DD-RSH-CAM run on SnMgP2O8 (C2/m), (100)-plane biaxial strain: -1% finished: calculated E_gap = 7.5 eV
DD-RSH-CAM+SOC run on silver sesquioxide (Ag2O3) (Fdd2), under uniaxial strain of -1.5% in the [001] direction finished: calculated E_gap = 2.2 eV
PBEsol run on HfGeO4 (P21212) finished: calculated E_gap = 3.1 eV
HSE06+D3 run on orthorhombic silicon(IV) sulfide (Ibam) (remark: doubtful: the k-points may have missed a band edge, or a crossing of bands) finished: calculated E_gap = 4.1 eV
RS-DDH run on IrTaSi (F-43m) finished: calculated E_gap = 1.1 eV
AK13 run on SnCaAg2Cl6 (R3), constrained to the Ag2PbSnCl6 lattice finished: calculated E_gap = 4.4 eV
r2SCANh run on Mg2BaAsSb (P3m1) finished: calculated E_gap = 1.6 eV
HSE06 run on GaLaSe2 (P21), (001)-plane biaxial strain: +3% finished: calculated E_gap = 1.1 eV
rSCAN run on AuKBr2 (P63/mmc) finished: calculated E_gap = 3.6 eV
HSE06 run on SbInO3 (Pna21) finished: calculated E_gap = 3.6 eV
HSE03 run on ordered In0.8Al0.2Sb0.2P0.8 (Imm2) finished: calculated E_gap = 1.1 eV
HSE06 run on MnRhCaSi2 (I-4m2) finished: calculated E_gap = 0.0 eV
PBEsol run on Ga2Pt2ScSr (P-3m1) finished: calculated E_gap = 0.0 eV
HSE06 run on chalcopyrite zinc germanium diarsenide, under biaxial strain of +3.6% in the (110) plane, other dimensions fixed finished: calculated E_gap = 0.5 eV; vs lab value: unstrained ZnGeAs2 (chalcopyrite, I-42d): band gap = 1.15 eV (300 K)
HISS run on ordered TaVW0.5Mo0.5 (P4mm), constrained to the Ta2V2WCr lattice finished: calculated E_gap = 0.0 eV
WC run on Cd4STe3 (Cm) finished: calculated E_gap = 0.3 eV
LDA (VWN) run on AgEuSeF (P4/nmm) finished: calculated E_gap = 0.0 eV; vs lab value: band gap = 2.11 eV (powder, diffuse reflectance spectroscopy)
HSE12+SOC run on ZrNi4Sn (F-43m), on the lattice of ZrNi4Zn finished: calculated E_gap = 0.0 eV
HSE06 run on anti-Ruddlesden–Popper Ca4As2O (I4/mmm) finished: calculated E_gap = 2.0 eV
HSE06 run on Cu2SrTe2 (I4/mmm), under uniaxial strain of -1.2% in the [100] direction finished: calculated E_gap = 1.1 eV
HISS run on ordered Ba0.5Ca0.5AuAs0.75P0.25 (Cm), under 1 GPa finished: calculated E_gap = 0.0 eV
rev-vdW-DF2 run on Y4AsSb3 (Cmmm) finished: calculated E_gap = 0.0 eV
HSE06 run on L21 AlCo2Ti, (001)-plane biaxial strain: +3.6% (remark: doubtful) finished: calculated E_gap = 0.0 eV
HSE06 run on zinc monoxide (ZnO) (R3m) finished: calculated E_gap = 2.5 eV; vs lab value: ZnO (hexagonal): band gap = 3.3 eV (298 K, direct, approximate)